We ran MACE-MPA-0+D3(BJ) (machine-learned potential) on LiTaSe3 (space group Pnma) (remark: doubtful: it relaxed to a cell whose proportions differ from the given one's by over 8%; without LO-TO splitting) and found that its highest zone-center phonon is 449 cm-1.
Experiment gives VTe2 (C2/m) a volume of 24.47 Å³/atom (diffraction). When 2H-VTe2 (space group P63/mmc) is calculated with r2SCAN+rVV10, the volume is 26.2 Å³/atom.
When MgGaAlSe2STe (space group P1) is calculated with DFT-PBEsol, the electron effective mass is 0.22 m_e.
When C13H10N4Se5 (space group C2) is calculated with r2SCAN+D3(BJ) (remark: doubtful), the electron effective mass is 2.76 m_e.
When Al2BN2As (space group P3m1) (fixed Al2BN2P cell) is calculated with DFT-r2SCAN, the mean distance to the nearest neighbour is 1.833 Å and the mean distance from the As site to its first shell of neighbours is 1.982 Å.
When Mg6Pd2AlGa (space group Pmm2) (-1% [010] uniaxial strain) is calculated with DFT-PBEsol (remark: doubtful), the energy relative to the unstrained cell is 0.653 meV/atom.
When Zr2TaNbGe2 (space group Immm) (ε_biax = -2.4% in the (001) plane) is calculated with PBEsol+DMFT, the largest lasting moment of a d shell in the paramagnet is 0.024 μB, the largest instantaneous moment of a d shell is 1.689 μB and the mass enhancement of the quasiparticles is 1.024.
We ran MACE-MPA-0 (machine-learned potential) on Pb7SnTe8 (space group Fm-3m) and found that its longitudinal speed of sound in a polycrystal is 2.925 km/s, its transverse speed of sound in a polycrystal is 1.631 km/s and its elastic Debye temperature is 165.2 K.